{"compound": "Tl2OsCl4F2", "space_group": "C2/m", "method": "r2SCAN+rVV10", "occupation n_6s per Tl atom": 1.9, "mean energy of the filled thallium 6s states measured from the valence band edge [eV]": -3.92, "occupation n_6p per Tl atom": 0.5, "mean energy of the filled thallium 6p states measured from the valence band edge [eV]": -3.81, "occupation n_5d per Os atom": 5.8, "mean energy of the filled osmium 5d states measured from the valence band edge [eV]": -3.55}
{"compound": "Cu3ZnFe4O12", "space_group": "Im-3", "method": "r2SCAN+U", "real part of the dielectric function at 633 nm": 4.7, "imaginary part of the relative permittivity at 633 nm": 6.5}
{"compound": "YbB12", "space_group": "Fm-3m", "method": "r²SCAN", "modulus of rigidity (G) [GPa]": 205, "elastic modulus (E) [GPa]": 467, "Poisson's ratio (μ)": 0.14, "mass density [g/cc]": 4.84, "inverse volume compressibility [GPa]": 215, "universal anisotropy index A^U": 0.24, "observed": "density = 4.824 g/cm³ (UB12 type), bulk modulus = 201.5 GPa (single crystal, 0 K, ultrasonic pulse-echo)"}
{"compound": "Zr2Nb", "space_group": "C2/m", "method": "r²SCAN", "V/N [Å³/atom]": 21.4}